DFT results

FeAgLiTe2 (C2/m, #12) by PBEsol (remark: not the ground state) → volume 25 Å³ per atom
anhydrite (CaSO4) (Cmcm), +0.8% uniaxial strain along [100] by r2SCAN → volume 13 Å³ per atom [expt.: unstrained CaSO4 (Cmcm): volume 12.72 Å³/atom (diffraction)]
CuYSe2 (P21/c, #14), +1.5% biaxial strain parallel to (100) by PET-OMat-S+D3(BJ) (machine-learned potential) → volume 20 Å³ per atom
WSnNa2O6 (R-3, #148), +0.75% biaxial strain parallel to (0001) by PET-OMAD-S (machine-learned potential) → volume 12 Å³ per atom
ScNb3 (P2/m) by MACE-MPA-0 (machine-learned potential) → volume 19 Å³ per atom
alpha-quartz GeO2 (P3121), -1.2% biaxial strain in the (0001) plane by PET-MAD-S 1.6+D3(BJ) (machine-learned potential) → volume 13 Å³ per atom [expt.: unstrained GeO2 (P3121): volume 13.54 Å³/atom (298 K, diffraction)]
W2CsO6 (Fd-3m, #227) by PET-OMAD-S (machine-learned potential) → volume 15 Å³ per atom
Zn3Cd3Se2Te4 (P3m1, #156) by PBE → volume 30 Å³ per atom
SnPbSi (P3m1) by PBE → volume 28 Å³ per atom
TiZrGe2 (R-3m, #166) by LDA → volume 18 Å³ per atom
NiPtSi2 (Pmn21, #31), -3.6% biaxial strain parallel to (010) by PBE → volume 13 Å³ per atom
AuBiNAs (R3m, #160), at 3 GPa by LDA → volume 20 Å³ per atom
wurtzite SiGe (P63mc), -1.2% uniaxial strain along [11-20] by Tersoff (force field) → volume 21 Å³ per atom
Al3Sc3YN7 (R3m, #160), +1.2% biaxial strain parallel to (0001) by PET-MAD-S 1.6 (machine-learned potential) → volume 11 Å³ per atom
Ru4WNbTa2 (P4mm, #99), at 8 GPa by r2SCAN → volume 15 Å³ per atom
TiCr3O6 (R3) by PBEsol → volume 10 Å³ per atom
fluorite-type vanadium dihydride by LDA → volume 6 Å³ per atom [expt.: volume 6.49 Å³/atom (diffraction)]
K2PtC2 (P-3m1) by TPSS → volume 25 Å³ per atom
GaSc2 (P63/mmc, #194) by PBEsol → volume 20 Å³ per atom
SrCu4As2 (R-3m), -1% biaxial strain in the (0001) plane by MACE-MPA-0 (machine-learned potential) → volume 17 Å³ per atom [expt.: unstrained SrCu4As2 (R-3m): volume 17.08 Å³/atom (diffraction)]
lithium strontium orthosilicate (Li2SrSiO4) (P3121, #152), at 10 GPa by PET-OMat-S (machine-learned potential) → volume 11 Å³ per atom
RuCoNiSi6 (Imm2) by PET-OMat-S (machine-learned potential) → volume 14 Å³ per atom
MoSeTe (P-6m2, #187) by PBE+D3(BJ) → volume 22 Å³ per atom
NiCoFe2 (Pmmm, #47) by PET-OMat-S (machine-learned potential) → volume 11 Å³ per atom
ZnCdCa2O4 (Cm, #8) by PBE → volume 16 Å³ per atom
SnGe3 (R3m, #160), -1% biaxial strain parallel to (11-20) by PBE+D3(BJ) → volume 26 Å³ per atom
Fe2GeSi (P-6m2, #187), +3% biaxial strain parallel to (0001) by MACE-MPA-0 (machine-learned potential) → volume 14 Å³ per atom
NiFe2MnB2 (Cmm2, #35) by SevenNet-l3i5 (machine-learned potential) → volume 9 Å³ per atom
Au2ZnSnTe4 (I-42m) by MACE-MPA-0 (machine-learned potential) → volume 33 Å³ per atom
TaCuRbN2 (P-4m2, #115) by SevenNet-l3i5 (machine-learned potential) → volume 18 Å³ per atom
hexagonal dinickel silicide, at 10 GPa by PBE → volume 11 Å³ per atom [expt.: Ni2Si (P63/mmc) at ambient pressure: volume 10.51 Å³/atom (diffraction)]
Pt3IrGe2Si2 (Pm, #6) by PBE → volume 16 Å³ per atom